First-principles data

In the lab, LiNbO3 (R3c) shows an electron affinity of 1.5 eV. With DFT-PBE, we obtain for the (11-20) surface of ferroelectric LiNbO3 (R3c) (7.7 Å film) a CBM depth below vacuum of 4.36 eV.
In the lab, GeBi2Te4 (R-3m) shows a band gap of 0.2 eV (0 K). With r2SCAN+rVV10, we obtain for GeBi2Te4 (R3m) a calculated energy gap of 0.48 eV.
With DFT-PBE, we obtain for a cadmium atom occupying an indium lattice site (CdIn) in Ga2InBP4 (No. 156) (1 in 4) a near-Fermi-level density of states (DOS, window half-width ≈ 0.4 eV) of 0.083 states/eV per atom.
Calculations on a (110) film of Ca-Au-Cd compound CaAu2Cd (about 7 Å thick, with In for the outermost Ca) with optB86b-vdW yield a work function of 4.56 eV.
Experiment gives Mn2V2O7 (C2/m) a = 6.713, b = 8.725, c = 4.969 Å (beta, monoclinic, diffraction, on the paper's own axes) and a density of 3.8 g/cm³ (thortveitite type, X-ray). With DFT (LDA), we obtain for manganese pyrovanadate (No. 12) a lattice parameter along the a axis of 6.139 angstrom, a cell parameter along the b axis of 8.501 angstrom, a lattice parameter c of 4.960 angstrom, a mass per unit volume of 4.234 g/cc, a nearest-neighbor distance averaged over all atoms of 1.781 angstrom and an angle β between the conventional lattice vectors a and c of 101.2 deg.
Calculations on the (10-10) surface plane of silver subfluoride (No. 164) (7.5 Å film) with MS2 (remark: doubtful: it includes the strain energy of another functional's geometry) yield a specific surface energy of 0.79 J/m².
With DFT-PBEsol, we obtain for SnGeSi4O12 (C2) a mixing energy relative to GeSi2O6 and SnSi2O6 in the C2 structure of 3.769 meV per atom.
Calculations on a sheet of Sb2SeTe2 (No. 166) (1 layer) with r2SCAN+D4 (remark: doubtful: it includes the strain energy of another functional's geometry) yield an enthalpy of formation of -0.11 eV per atom.
With DFT-PBE, we obtain for the (11-20) surface plane of Ti2PBr (No. 187) (8.4 Å film) a calculated energy gap of 0.00 eV.
Calculations on the (001) surface plane of Ruddlesden-Popper barium orthoplumbate (No. 139) (19.9 Å film) with PBE+D3 yield an ionization energy of 4.02 eV.
Calculations on the (001) surface plane of B1 potassium fluoride (5.3 Å film) with WC (remark: doubtful: it includes the strain energy of another functional's geometry) yield a specific surface energy of 0.17 J/m².
With DFT-r2SCAN, we obtain for ordered BaZr0.5Ti0.5O3 (No. 123) a C44 of 107.1 GPa, a Hill-averaged Poisson ratio of 0.239, a polycrystalline longitudinal elastic wave velocity v_l of 7.205 km/s, a transverse elastic wave velocity in the polycrystal of 4.221 km/s and a Debye temperature from elastic wave velocities of 580.7 K.
Calculations on the (010) surface plane of ordered W0.2Mo0.8C (No. 38) (7.2 Å film) with DFT-r2SCAN yield a near-Fermi-level density of states (DOS, window half-width ≈ 0.2 eV) of 0.407 states/eV per atom.
Calculations on ordered Hf0.6Zr0.4N (No. 12) with DFT-PBE yield a lattice parameter along the a axis of 5.579 angstrom, a cell parameter along the b axis of 3.223 angstrom and a lattice parameter c of 13.31 angstrom.
Calculations on a neutral Sb-on-In antisite in zinc-blende InSb (F-43m) (32-atom cell, Sb-rich) with PET-OMat-S+D3(BJ) (machine-learned potential) yield a ΔE_f of 1.20 eV.
With DFT-r2SCAN, we obtain for a tin atom occupying a niobium lattice site (SnNb) in Ti-Nb-Ru-Al compound TiNbRu4Al2 (No. 166) (1 in 4) a substitutional energy of 1.20 eV.
Calculations on the (11-20) surface plane of lead cadmium tin telluride (PbCdSnTe3) (No. 156) (4.4 Å film) with DFT-r2SCAN yield a specific surface energy of 0.14 J/m².
Calculations on Ge5Si7 (P1) with GFN1-xTB (tight binding) yield a calculated largest spacing between adjacent energy levels near the Fermi level of 0.297 eV and a calculated energy gap between occupied and unoccupied states of 0.297 eV.
With PET-MAD-S 1.6 (machine-learned potential), we obtain for Sb substituting for Ge (site 6 of 6) in Ge3Si2 (Cm) (1 in 18) a substitutional energy of 0.79 eV.
Experiment gives LaCuOS (P4/nmm) a volume of 17.00 Å³/atom (diffraction). Calculations on lanthanum copper oxysulfide (No. 187) with PBE+U+D3 yield an atomic volume of 20.4 Å³/atom.
When ZnTe (cubic, F-43m) is measured, the electron affinity is 3.53 eV (298 K). Calculations on the (110) surface plane of zinc telluride (6.4 Å film) with r2SCAN+D3(BJ) yield a CBM depth below vacuum of 3.63 eV.
With DFT-r2SCAN, we obtain for the (111) surface plane of Cu-Al compound CuAl3 (No. 221) (6.7 Å film) a work function of 4.14 eV.
With PW91, we obtain for potassium rubidium tin oxide (KRbSn2O3) (No. 166) a harmonic average of the effective mass of holes over crystal directions of 0.213 m_0.
Calculations on a phosphorus atom occupying a silicon lattice site (PSi) (site 6 of 7) in ordered Ge0.125Si0.875 (No. 160) (1 in 28) with MACE-MPA-0 (machine-learned potential) yield a substitutional energy of -0.05 eV.
Calculations on the (10-10) surface plane of TiSiC2 (No. 186) (13.8 Å film) with DFT-PBE yield a CBM depth below vacuum of 2.99 eV.
Calculations on a neutral oxygen interstitial (O_i) in rutile-type zirconia (No. 136) (24-atom cell, Zr-rich) with revPBE (remark: doubtful: it includes the strain energy of another functional's geometry) yield a ΔE_f of 6.57 eV.
Experiment gives AlAs (F-43m) a volume of 22.67 Å³/atom (diffraction). With DFT-PBE, we obtain for aluminum arsenide an atomic volume of 23.6 Å³/atom.
With PW91, we obtain for the (110) surface plane of ordered Ba0.5Sr0.5O (No. 123) (10.7 Å film) a CBM depth below vacuum of 1.16 eV.
Calculations on a magnesium atom occupying a silicon lattice site (MgSi) (site 6 of 8) in tin silicide (SnSi2) (No. 156) (1 in 32) with DFT-PBEsol yield a calculated energy gap between occupied and unoccupied states of 0.000 eV.
Calculations on a (110) film of LiSi2N3 (about 9 Å thick (on the ordered crystal's own axes)) with PBE0@PBE yield a CBM depth below vacuum of 1.14 eV.
With DFT-PBE, we obtain for scandium indium sulfide (ScInS3) (No. 8) a lattice parameter along the a axis of 13.67 angstrom, a cell parameter along the b axis of 3.799 angstrom, a lattice parameter c of 8.991 angstrom, a mass per unit volume of 3.796 g/cc, a nearest-neighbor distance averaged over all atoms of 2.534 angstrom and an angle β between the conventional lattice vectors a and c of 106.4 deg.
Calculations on Zr3CN2 (No. 182) with MACE-MPA-0 (machine-learned potential) yield an enthalpy of formation of -1.42 eV per atom.